Computed values

Rh₃W (space group P6₃/mmc, hexagonal) was studied in r²SCAN, where its average volume per atom equals 14.0 Å^3/atom. As measured, it has a volume of 14.00 Å³/atom (diffraction).